Computed values

We ran DFT-PBEsol on In₂Te₅ in No. 87 (remark: doubtful: two programs disagree under PBEsol) and found that its lattice thermal conductivity at 300 K, averaged over x, y and z is 1.525 W/(m·K), its κ_lat ⊥ c at 300 K is 1.392 W/(m·K), its lattice thermal conductivity in the c direction at 300 K is 1.790 W/(m·K) and its κ_l,avg (300 K, no isotope scattering) is 1.539 W/(m·K). When In2Te5 (C2/c) is measured, the thermal conductivity is 0.411 W/(m K) (along c, 300 K, less the electrons' part, PPMS two-probe thermal transport) and the thermal conductivity is 0.916 W/(m K) (in the basal plane, 300 K, less the electrons' part, PPMS two-probe thermal transport).

We ran PET-MAD-S 1.6 (machine-learned potential) on ZnSnP₂ in No. 115 ((001)-plane biaxial strain: -0.8%) and found that its lattice thermal conductivity at 300 K, averaged over x, y and z is 44.37 W/(m·K), its κ_lat ⊥ c at 300 K is 46.04 W/(m·K), its lattice thermal conductivity in the c direction at 300 K is 41.03 W/(m·K) and its κ_l,avg (300 K, no isotope scattering) is 53.39 W/(m·K). Measurements on unstrained ZnSnP2 (I-42d) find a thermal conductivity of 4.2 W/(m K) (polycrystal, 300 K, flash thermal diffusivity).

We ran SevenNet-l3i5+D3(BJ) (machine-learned potential) on TiAs₂O₆F₂ in No. 164 and found that its formation energy is -1.8 eV per atom.

When BaSrZrS₄ in No. 11 (constrained to the BaSrTiS₄ lattice) is calculated with EV93, the computed E_g^dir is 2.755 eV.